Be1 Te4 Zn3 in R3m, No. 160 by DFT-r2SCAN => calculated band-gap energy 2.14 eV
Pb2CdSnSe4 in R3m, +0.8% uniaxial strain along [0001] by DFT-HSE06 => calculated band-gap energy 0.69 eV
Al1 In1 N2 in P3m1, No. 156, under uniaxial strain of -1.6% in the [1-100] direction by DFT-PBEsol => calculated band-gap energy 0.86 eV; vs expt.: Al0.5In0.5N (alloy, wurtzite, P63mc): optical gap = 2.56 eV (film, sputtered on sapphire, degenerate n-type 10^20-10^21 cm-3, Burstein-Moss shifted)
Mg1 Sn5 in P-62m, No. 189 by HISS => calculated band-gap energy 0.00 eV
Sc2 V1 Zn1 in P4/mmm, No. 123, at the lattice parameters of Sc2NbZn by HISS => calculated band-gap energy 0.00 eV
Nb1 O6 Pb2 Sc1 in P4/mmm, No. 123, at the lattice parameters of Pb2AlNbO6 by DFT-HSE06 => calculated band-gap energy 2.11 eV; vs expt.: unstrained Nb1 O6 Pb2 Sc1 (alloy, Pm-3m): band gap = 3.2 eV (optical absorption edge)
As1 In4 P1 Sb2 in Pmm2, No. 25, ε_biax = +1% in the (001) plane, all other strains zero by DFT (LDA) => calculated band-gap energy 0.00 eV
Hf1 S2 in R-3m, No. 166 by DFT-HSE06 => calculated band-gap energy 1.71 eV; vs expt.: Hf1 S2 (P-3m1): band gap = 1.96 eV (n-type)
Ag2 Bi2 La1 Sr1 in P-3m1, No. 164 by DFT (LDA) => calculated band-gap energy 0.00 eV
Mo1 P1 V1 in P-62m, No. 189, at the lattice parameters of NbVP by MGGAC => calculated band-gap energy 0.00 eV
Pt1 Si1 Ti1 in F-43m, No. 216 by DFT (LDA) => calculated band-gap energy 0.88 eV
ZrTa3B4 in Pmm2 by DFT-PBEsol => calculated band-gap energy 0.00 eV